Calculated properties

Sc2CrPd9 in P4/mmm / r2SCAN / elastic constant C11: 202 GPa / elastic constant C12: 140 GPa / elastic constant C13: 139 GPa / elastic constant C33: 204 GPa / elastic constant C44: 87.5 GPa / elastic constant C66: 91.0 GPa
SrPtGe2Si in I4mm / r2SCAN / Sr 4d PDOS at E_F (states/eV/Sr atom): 0.18 / Pt 5d PDOS at E_F (states/eV/Pt atom): 0.22 / Ge 4s PDOS at E_F (states/eV/Ge atom): 0.048 / Ge 4p PDOS at E_F (states/eV/Ge atom): 0.31 / Si 3p PDOS at E_F (states/eV/Si atom): 0.30
MgSe2O6F2 in P-3 / r²SCAN+rVV10 / shear modulus: 16.9 GPa / Young's modulus (Y): 40.6 GPa / Poisson's ratio: 0.20 / theoretical density: 3.35 g/cm3 / modulus of hydrostatic compression: 22.4 GPa / elastic anisotropy (universal index): 1.2
Ba4AsNI2 in P2/m / r²SCAN+rVV10 / nearest-neighbour Ba–N distance: 2.79 Å / nearest-neighbour Ba–As distance: 3.16 Å / nearest-neighbour Ba–I distance: 3.57 Å
WCrMnAl in F-43m / r2SCAN / DOS(E_F) (with SOC): 0.73 per eV per atom / E_coh (SOC): 4.50 eV atom⁻¹
MoMnAs2 in Pmn21 / r2SCAN / average Bader volume of Mo: 15.1 Å^3 / average Bader volume of Mn: 11.1 Å^3 / average Bader volume of As: 19.1 Å^3
Li4PbCu3F12 in Im-3 / r2SCAN / magnetic moment at the Cu site: 0.76 Bohr magnetons / magnetic moment at the F site: 0.06 Bohr magnetons
FeCo in P4mm / r2SCAN / heat of formation: -0.17 eV atom⁻¹
Ba2InSn6 in P-3m1 / r2SCAN / elastic constant C11: 59.5 GPa / elastic constant C12: 31.9 GPa / elastic constant C13: 25.9 GPa / elastic constant C33: 67.7 GPa / elastic constant C44: 19.1 GPa / elastic constant C14: -0.8 GPa
Pd3Bi2Se in C2/c / r2SCAN / density of states at the Fermi energy: 0.36 per eV per atom
C13H9CoNO5 in C2/c / r²SCAN+rVV10 / average volume per atom: 10.6 Å³/atom
ScNi2Al5 in Immm / r2SCAN / imaginary dielectric function ε_2 (interband only) at 0.5 eV: 38 / imaginary dielectric function ε_2 (interband only) at 0.75 eV: 32 / imaginary dielectric function ε_2 (interband only) at 1 eV: 33 / imaginary dielectric function ε_2 (interband only) at 1.25 eV: 27 / imaginary dielectric function ε_2 (interband only) at 1.5 eV: 29 / imaginary dielectric function ε_2 (interband only) at 2 eV: 31
SrPd2Zn9 in I41/amd / r2SCAN / worst-axis ρ_0λ: 16.6 ×10⁻¹⁶ Ω m²
C15H16ClNO2S in P-1 / r²SCAN+rVV10 / heat of formation: -0.16 eV atom⁻¹
Li3RhNp2Se6 in C2/m, 237Np Mössbauer spectrum / r2SCAN / isomeric shift of Np referred to NpAl2: 19 mm/s
Cr4GaC2P in P-6m2 / r2SCAN / net spin moment: 0.02 μ_B/atom
La3Ni2Al7 in R-3m / r2SCAN / bare conduction-electron plasma energy E_p: 3.83 eV / minimum principal-axis bare plasma energy ħω_p,min: 3.66 eV / lowest volume plasmon energy E_p: 13.63 eV / fraction of incident sunlight absorbed by an opaque specimen: 39 % / daylight transmittance of a 10 nm film: 17 % / spectral width of the indefinite-permittivity range: 0.00 eV
Rh2IrGa3 in P4/mmm / r2SCAN / ratio of absorption cross-section to particle volume for a small sphere suspended in water at wavelengths of 400 to 700 nm: 15 μm²/μm³ / ratio of absorption cross-section to particle volume for a small sphere suspended in water at wavelengths of 700 to 1350 nm: 7.2 μm²/μm³
La2MnO5 in P21/c / r²SCAN+U / m_e*: 0.89 m₀
K2Li2SnTe4 in Fmm2 / r²SCAN+rVV10 / density-of-states mass of conduction electrons: 0.48 m₀ / conduction-band effective DOS at 300 K: 8.2e+18 cm^-3 / gap to the next-higher conduction band: 1.99 eV / hole effective mass m_p*: 0.77 m₀ / hole density-of-states effective mass: 1.4 m₀ / N_V (300 K): 4e+19 cm^-3
Ra2CdReO6 in Fm-3m / r2SCAN / heat of formation: -2.27 eV atom⁻¹
Ca2CdSb2 in Pnma / r²SCAN+rVV10 / elastic constant C44: 37.5 GPa / elastic constant C55: 19.4 GPa / elastic constant C66: 31.4 GPa
IrPd2Pt6 in C2/m / r2SCAN / nearest-neighbour Ir–Pt distance: 2.74 Å / nearest-neighbour Pd–Pt distance: 2.74 Å / Pt–Pt nearest-neighbor distance: 2.76 Å
Pd3InSb8 in R-3 / r²SCAN+rVV10 / bulk modulus B_0: 85 GPa
TaNb2As in I-4 / r2SCAN / computed E_gap with SO coupling: 0.00 eV
NbRu4Sn3 in I4/mmm / r2SCAN / saturation magnetic polarisation J_s: 0.082 T / electron spin polarisation at ε_F: 78 %
Cu2ZnSiTeS3 in Cm / r2SCAN / b-axis electron effective mass: 0.20 m₀ / m_e* (13° from [001]): 0.28 m₀ / m_n* at 13° to the bc-plane normal: 0.32 m₀
C6H12N6O8Pt in P21/c / r²SCAN+rVV10 / average volume per atom: 9.0 Å³/atom [experiment: volume = 9.73 Å³/atom (296 K, diffraction)]
BaNd2In2O7 in P42/mnm / r2SCAN / m_e*: 0.38 m₀
Mg2PtCu in Pmmm / r2SCAN / worst-axis ρ_0λ: 12.4 ×10⁻¹⁶ Ω m²
DyPdSn in Pnma / r2SCAN / imaginary dielectric function ε_2 (interband only) at 3 eV: 10 / imaginary dielectric function ε_2 (interband only) at 5 eV: 8.6
C18H14F4I2N4 in C2/m / r²SCAN+rVV10 / density-of-states mass of conduction electrons: 6.9 m₀ / conduction-band effective DOS at 300 K: 4.5e+20 cm^-3 / gap to the next-higher conduction band: 0.38 eV / hole effective mass m_p*: 4.7 m₀ / hole density-of-states effective mass: 5.0 m₀ / N_V (300 K): 2.8e+20 cm^-3